Calculated properties

O₃Sc₂ (space group R3̄c, rhombohedral) was studied in r2SCAN meta-GGA, where its bulk modulus K equals 189 GPa. In experiments on O3Sc2 (Ia-3), the bulk modulus is 198 GPa (single crystal, equation of state).

Within r2SCAN meta-GGA, Cu₄InMg (space group F4̄3m, cubic) is found to have a bulk modulus K of 114 GPa.

Within r2SCAN meta-GGA, Na2PtH6 (space group Fm-3m) is found to have a bulk modulus K of 26 GPa.

Fe₂OTe₃Zn₂ (space group P4̄m2, tetragonal) was studied in r2SCAN meta-GGA, where its bulk modulus K equals 59 GPa.

CCo₃Mo₃ (space group Fd3̄m, cubic) was studied in r2SCAN meta-GGA, where its bulk modulus K equals 245 GPa.

Al₄BaO₇ (space group C2/c, monoclinic) was studied in r2SCAN meta-GGA, where its bulk modulus K equals 108 GPa.

Within r2SCAN meta-GGA, orthorhombic N₂SiZn (space group Pna2₁, orthorhombic) is found to have a bulk modulus K of 214 GPa.

Within r2SCAN meta-GGA, Ba₂O₁₆Zr₇ (space group R3̄, rhombohedral) is found to have a bulk modulus K of 187 GPa.

Al₃Pd₅ (space group Pbam, orthorhombic) was studied in r2SCAN meta-GGA, where its bulk modulus K equals 175 GPa.

NiAs-type ScTe was studied in r2SCAN meta-GGA, where its bulk modulus K equals 67 GPa.

BaCuRh₂ (space group R3̄m, rhombohedral) was studied in r2SCAN meta-GGA, where its bulk modulus K equals 101 GPa.

S₄SiSr₃ (space group Pmmm, orthorhombic) was studied in r2SCAN meta-GGA, where its bulk modulus K equals 55 GPa.

AgBa₂ClO₂ (space group R3̄m, rhombohedral) was studied in r2SCAN+rVV10, where its bulk modulus K equals 50 GPa.

As₂Ca₂Cd (space group Cm, monoclinic) was studied in r2SCAN+rVV10, where its bulk modulus K equals 52 GPa.

Ge₂La₃Pd₂ (space group Immm, orthorhombic) was studied in r2SCAN meta-GGA, where its bulk modulus K equals 71 GPa.

Within r2SCAN meta-GGA, In₃NbTi₄ (space group Cmmm, orthorhombic) is found to have a bulk modulus K of 120 GPa.

Ag₂CdSe₄Si (space group I4̄2m, tetragonal) was studied in r2SCAN+rVV10, where its bulk modulus K equals 57 GPa.

B₂FeLi₃O₆ (space group P2₁/c, monoclinic) was studied in r2SCAN+U, where its bulk modulus K equals 98 GPa.

Cd2MnTe3 (space group P3m1) was studied in r2SCAN meta-GGA, where its bulk modulus K equals 40 GPa.

Within r2SCAN+rVV10, As₂Mg₂Zn (space group P3m1, trigonal) is found to have a bulk modulus K of 65 GPa.

Within r2SCAN meta-GGA, NiAs-type NiTe (treated as non-magnetic) is found to have a bulk modulus K of 106 GPa. In experiments on NiTe (P63/mmc), the bulk modulus is 103 GPa.

Within r2SCAN+rVV10, MnC4H2N8·6H2O (space group P-1) is found to have a bulk modulus K of 25 GPa.

Within r2SCAN+rVV10, B10F12 (space group I41/a) is found to have a bulk modulus K of 17 GPa.

BaHf(PO4)2 (space group C2/m) was studied in r2SCAN+rVV10, where its bulk modulus K equals 64 GPa.

Li9V5Si2O16 (space group P-1) was studied in r2SCAN+U, where its bulk modulus K equals 129 GPa.

perovskite CaO₃Tc was studied in r2SCAN meta-GGA, where its bulk modulus K equals 190 GPa.

Within r2SCAN meta-GGA, K₃Li₃P₂ (space group R3̄m, rhombohedral) is found to have a bulk modulus K of 20 GPa.

PSr (space group P6̄2m, hexagonal) was studied in r2SCAN+rVV10, where its bulk modulus K equals 50 GPa.

C₃NTi₄ (space group R3̄m, rhombohedral) was studied in r2SCAN meta-GGA, where its bulk modulus K equals 271 GPa.

Bi₃LaNi₄O₁₂ (space group P1, triclinic) was studied in r2SCAN+U, where its bulk modulus K equals 136 GPa.

Within r2SCAN meta-GGA, DyNi₄Th (space group Pmmm, orthorhombic) is found to have a bulk modulus K of 118 GPa.

AsCdP (space group Pna2₁, orthorhombic) was studied in r2SCAN+rVV10, where its bulk modulus K equals 58 GPa.